Computed values

We ran HSE06 on TmLuO2(O2) (P21/m) (remark: 4f levels left out) and found that its calculated direct gap Eg^dir is 5.96 eV.
When RbTaTeO6 (Imma) is calculated with HSE06, the calculated direct gap Eg^dir is 4.67 eV, the ρ_calc is 6.01 g cm⁻³ and the energy above the lowest-energy combination of other phases is -92 meV atom⁻¹.
When ZnBeTe2 (Pna21) is calculated with HSE06, the calculated direct gap Eg^dir is 2.78 eV and the calculated SOC-corrected band gap is 2.46 eV.
We ran HSE06 on TiSi2O6 (C2) and found that its calculated direct gap Eg^dir is 6.19 eV, its ρ_calc is 2.48 g cm⁻³ and its energy above the lowest-energy combination of other phases is 36 meV atom⁻¹.
We ran r2SCAN+rVV10 on NaNO3 (P4332) and found that its calculated direct gap Eg^dir is 4.39 eV.
When Hg2GeTe2Se2 (C2) is calculated with HSE06, the calculated direct gap Eg^dir is 0.73 eV and the calculated SOC-corrected band gap is 0.60 eV.
We ran HSE06 on Ca2AsN3 (Cmc21) and found that its calculated direct gap Eg^dir is 4.02 eV and its calculated SOC-corrected band gap is 3.92 eV.
We ran HSE06 on NaLiCaSiTe4 (P21/m) and found that its calculated direct gap Eg^dir is 1.70 eV and its ρ_calc is 4.10 g cm⁻³.
We ran HSE06 on Cu2ReCl6 (P21/c) and found that its calculated direct gap Eg^dir is 2.24 eV and its calculated SOC-corrected band gap is 2.11 eV.
When ThTaN3 (R3c) is calculated with r2SCAN, the calculated direct gap Eg^dir is 2.37 eV.
We ran r2SCAN on wurtzite InN (P63mc) and found that its calculated direct gap Eg^dir is 0.07 eV. In the lab, InN (P63mc) shows a band gap of 0.7 eV (300 K, direct).
When chalcopyrite CuBS2 is calculated with HSE06+D3, the calculated direct gap Eg^dir is 2.65 eV, the ρ_calc is 4.20 g cm⁻³ and the energy above the lowest-energy combination of other phases is -93 meV atom⁻¹. In the lab, it shows an optical gap of 3.61 eV (at an unstated temperature, by diffuse reflectance, on a powder).